triclinic KSr2Si4O10F [P-1] by an estimate of Ce³⁺'s light (PBEsol ΔSCF and a learned potential's force constants) -> predicted Stokes shift ΔS of the Ce³⁺ activator 0.29 eV, estimated FWHM of each of the two Ce³⁺ emission bands at 300 K 213 meV
orthorhombic SrAl2S4 [Cccm] by an estimate of Ce³⁺'s light (r²SCAN+U ΔSCF and a learned potential's force constants) -> predicted Stokes shift ΔS of the Ce³⁺ activator 0.07 eV, estimated FWHM of each of the two Ce³⁺ emission bands at 300 K 101 meV
BaMg(CO3)2 [R-3c] by an estimate of Ce³⁺'s light (PBEsol ΔSCF and a learned potential's force constants) -> predicted Stokes shift ΔS of the Ce³⁺ activator 0.28 eV, estimated FWHM of each of the two Ce³⁺ emission bands at 300 K 212 meV
triclinic LaB2O4Cl [P-1] by an estimate of Ce³⁺'s light (r²SCAN+U ΔSCF and a learned potential's force constants) -> predicted Stokes shift ΔS of the Ce³⁺ activator 0.32 eV, estimated FWHM of each of the two Ce³⁺ emission bands at 300 K 226 meV
monoclinic BaMg2Ga2N4 [Cm] by an estimate of Ce³⁺'s light (r²SCAN+U ΔSCF and a learned potential's force constants) -> predicted Stokes shift ΔS of the Ce³⁺ activator 0.10 eV, estimated FWHM of each of the two Ce³⁺ emission bands at 300 K 129 meV
α-BaZr(PO4)2 by an estimate of Ce³⁺'s light (r²SCAN+U ΔSCF and a learned potential's force constants) -> predicted Stokes shift ΔS of the Ce³⁺ activator 0.11 eV, estimated FWHM of each of the two Ce³⁺ emission bands at 300 K 133 meV
thortveitite-type Ca2As2O7 by an estimate of Ce³⁺'s light (r²SCAN+U ΔSCF and a learned potential's force constants) (remark: in a strongly distorted host) -> predicted Stokes shift ΔS of the Ce³⁺ activator 0.19 eV, estimated FWHM of each of the two Ce³⁺ emission bands at 300 K 186 meV
La2SnO5 [Pnma] by an estimate of Ce³⁺'s light (r²SCAN+U ΔSCF and a learned potential's force constants) (remark: in a strongly distorted host) -> predicted Stokes shift ΔS of the Ce³⁺ activator 0.68 eV, estimated FWHM of each of the two Ce³⁺ emission bands at 300 K 349 meV
Ca2YSbO6 [P21/c] by an estimate of Ce³⁺'s light (r²SCAN+U ΔSCF and a learned potential's force constants) -> predicted Stokes shift ΔS of the Ce³⁺ activator 0.31 eV, estimated FWHM of each of the two Ce³⁺ emission bands at 300 K 260 meV
tetragonal Cs3Sr2Br7 [I4/mmm] by an estimate of Ce³⁺'s light (r²SCAN+U ΔSCF and a learned potential's force constants) (remark: in a strongly distorted host) -> predicted Stokes shift ΔS of the Ce³⁺ activator 0.16 eV, estimated FWHM of each of the two Ce³⁺ emission bands at 300 K 155 meV
BaSiN2 [Cmce] by an estimate of Ce³⁺'s light (PBEsol ΔSCF and a learned potential's force constants) -> predicted Stokes shift ΔS of the Ce³⁺ activator 0.35 eV, estimated FWHM of each of the two Ce³⁺ emission bands at 300 K 242 meV
orthorhombic LiYSiO4 [Pnma] by an estimate of Ce³⁺'s light (PBEsol ΔSCF and a learned potential's force constants) -> predicted Stokes shift ΔS of the Ce³⁺ activator 0.20 eV, estimated FWHM of each of the two Ce³⁺ emission bands at 300 K 191 meV
Ba2Mg2(PO4)2(SeO3) [P21/c] by an estimate of Ce³⁺'s light (r²SCAN+U ΔSCF and a learned potential's force constants) -> predicted Stokes shift ΔS of the Ce³⁺ activator 0.37 eV, estimated FWHM of each of the two Ce³⁺ emission bands at 300 K 238 meV
Sr2OI2 [Ibam] by an estimate of Ce³⁺'s light (PBEsol ΔSCF and a learned potential's force constants) -> predicted Stokes shift ΔS of the Ce³⁺ activator 0.29 eV, estimated FWHM of each of the two Ce³⁺ emission bands at 300 K 214 meV
orthorhombic Ca2HfO4 [Pbam] by an estimate of Ce³⁺'s light (r²SCAN+U ΔSCF and a learned potential's force constants) -> predicted Stokes shift ΔS of the Ce³⁺ activator 0.31 eV, estimated FWHM of each of the two Ce³⁺ emission bands at 300 K 239 meV
BaZnSiO4 [P63] by an estimate of Ce³⁺'s light (r²SCAN+U ΔSCF and a learned potential's force constants) -> predicted Stokes shift ΔS of the Ce³⁺ activator 0.13 eV, estimated FWHM of each of the two Ce³⁺ emission bands at 300 K 148 meV
BaGa2Se4 [Cccm] by an estimate of Ce³⁺'s light (r²SCAN+U ΔSCF and a learned potential's force constants) -> predicted Stokes shift ΔS of the Ce³⁺ activator 0.08 eV, estimated FWHM of each of the two Ce³⁺ emission bands at 300 K 107 meV
orthorhombic YBO3 [Cmcm] by an estimate of Ce³⁺'s light (PBEsol ΔSCF and a learned potential's force constants) -> predicted Stokes shift ΔS of the Ce³⁺ activator 0.08 eV, estimated FWHM of each of the two Ce³⁺ emission bands at 300 K 120 meV
cubic Cs2RbYCl6 [Fm-3m] by an estimate of Ce³⁺'s light (r²SCAN+U ΔSCF and a learned potential's force constants) -> predicted Stokes shift ΔS of the Ce³⁺ activator 0.12 eV, estimated FWHM of each of the two Ce³⁺ emission bands at 300 K 135 meV
rhombohedral SrB2S4 [R-3] by an estimate of Ce³⁺'s light (PBEsol ΔSCF and a learned potential's force constants) -> predicted Stokes shift ΔS of the Ce³⁺ activator 0.37 eV, estimated FWHM of each of the two Ce³⁺ emission bands at 300 K 238 meV
xenotime YPO4 [I41/amd] by an estimate of Ce³⁺'s light (r²SCAN+U ΔSCF and a learned potential's force constants) -> predicted Stokes shift ΔS of the Ce³⁺ activator 0.09 eV, estimated FWHM of each of the two Ce³⁺ emission bands at 300 K 134 meV
orthorhombic SrGd2O4 [Pnma] by an estimate of Ce³⁺'s light (PBEsol ΔSCF and a learned potential's force constants) -> predicted Stokes shift ΔS of the Ce³⁺ activator 0.28 eV, estimated FWHM of each of the two Ce³⁺ emission bands at 300 K 224 meV
cubic Sr6HfO8 [Fm-3m] by an estimate of Ce³⁺'s light (r²SCAN+U ΔSCF and a learned potential's force constants) -> predicted Stokes shift ΔS of the Ce³⁺ activator 0.26 eV, estimated FWHM of each of the two Ce³⁺ emission bands at 300 K 209 meV
rhombohedral Ba2LaSbO6 [R-3] by an estimate of Ce³⁺'s light (r²SCAN+U ΔSCF and a learned potential's force constants) -> predicted Stokes shift ΔS of the Ce³⁺ activator 0.23 eV, estimated FWHM of each of the two Ce³⁺ emission bands at 300 K 204 meV